Formula & Symmetry & System & experimental value & Method & Remark & Result \\
\hline
AgPt & P4/nmm, #129 & (4,4) superlattice & - & HSEsol+SOC & - & density of states N(E) averaged over approximately E$_{F}$ ± 0.4 eV 0.571 states/eV per atom \\
TaNi$_{2}$ & I4/mmm, #139 & - & - & r2SCAN+rVV10 & - & heat of formation -0.32 eV atom⁻¹ \\
TaSi$_{5}$C$_{6}$ & P3m1, #156 & - & - & PET-OMAD-S (machine-learned potential) & doubtful: the cell is unstable against strain in DFT & incompressibility 209 GPa \\
HfHgS$_{2}$ & R$\bar{3}$m, #166 & - & - & PBE0 & - & cell volume per atom 30.1 Å^3/atom \\
TaZn$_{2}$Sb & I$\bar{4}$m2, #119 & - & - & MACE-MPA-0 (machine-learned potential) & - & shear modulus (VRH average) 56.94 GPa; E$_{VRH}$ 150.6 GPa; C11 189.9 GPa; C12 156.2 GPa; C13 86.25 GPa; C33 234.6 GPa \\
Sn3Ge4C & P3m1 & +1% uniaxial strain along [0001] & - & HSE06 hybrid DFT & - & calculated E$_{gap}$ 0.00 eV \\
ordered Hg$_{0.5}$Cd$_{0.5}$Se$_{0.75}$Te$_{0.25}$ & Pm, #6 & -0.75% (100) biaxial strain & - & Stillinger-Weber (force field) & without LO-TO splitting & highest-frequency Γ mode without LO–TO splitting 241 cm-1 \\
BeCd5Te6 & R3 & - & - & DFT (PBEsol) & doubtful & direction-averaged optical dielectric constant 8.502; orientationally averaged refractive index in the long-wavelength limit 2.916 \\
Rb2InBiI6 & R3 & at 3 GPa & - & DFT-LDA & - & calculated smallest direct gap 1.145 eV \\
PtRh & P4/mmm, #123 & - & - & r2SCAN meta-GGA & - & ρ$_{ph}$(300 K) in the ab plane 7.501 μΩ cm; e-ph resistivity at 300 K (I ∥ c) 6.910 μΩ cm; electron-phonon coupling parameter 0.514; conduction-electron mean free path at 300 K 5.392 nm \\
ordered Mg$_{0.5}$Hg$_{0.5}$S & C2/m, #12 & - & - & HSE06 hybrid DFT & - & calculated E$_{gap}$ 2.49 eV \\
GaAl$_{5}$N$_{5}$As & R3, #146 & - & - & SG4 & - & cell volume per atom 12.1 Å^3/atom \\
ordered Mg$_{3}$Si$_{0.5}$Sn$_{0.5}$ & Amm2, #38 & - & - & HSE06 hybrid DFT & - & calculated E$_{gap}$ 0.00 eV \\
Zr$_{4}$CdGa & I422, #97 & - & - & r2SCAN meta-GGA & - & density of states N(E) averaged over approximately E$_{F}$ ± 0.4 eV 1.080 states/eV per atom; highest Γ-point phonon frequency of the simulation cell 251.1 cm-1 \\
RuO2 & P42/mnm & +0.5% uniaxial strain along [100] & unstrained RuO2 (P42/mnm): volume 10.45 Å³/atom (diffraction) & DFT (PBEsol) & - & cell volume per atom 10.3 Å^3/atom \\
CsYMgSe$_{3}$ & Cmcm, #63 & - & - & DFT (PBEsol) & - & static ε$_{r}$ 11.7 \\
ordered CdS$_{0.25}$Se$_{0.25}$Te$_{0.5}$ & R3m, #160 & - & - & r2SCAN meta-GGA & - & cell volume per atom 31.0 Å^3/atom \\
Zr2TiAuN & P4/mmm & - & - & DFT (PBEsol) & - & cell volume per atom 16.0 Å^3/atom \\
HgRhNiIn & F-43m & - & - & r2SCAN+rVV10 & - & cell volume per atom 15.7 Å^3/atom \\
lithium aluminum selenide & P-3m1 & - & LiAlSe2 (Pna21): band gap 3.6 eV (powder, optical band gap) & HSE06 hybrid DFT & - & calculated smallest direct gap 3.400 eV; harmonic mean of the directional hole effective masses 0.456 m_e \\
Pb3Ge4 & R-3m & - & - & r2SCAN meta-GGA & - & minimum optical phonon frequency ω$_{min}$ at the Γ point (imaginary modes negative) 18.20 cm-1 \\
LiRh$_{2}$Ge & Immm, #71 & - & - & DFT (PBEsol) & - & calculated E$_{gap}$ 0.00 eV \\
CaRh$_{2}$GeP & I4mm, #107 & - & - & DFT (PBEsol) & - & heat of formation -0.96 eV atom⁻¹ \\
LiLuSiCO$_{6}$ & R3, #146 & - & - & WC & - & heat of formation -2.39 eV atom⁻¹ \\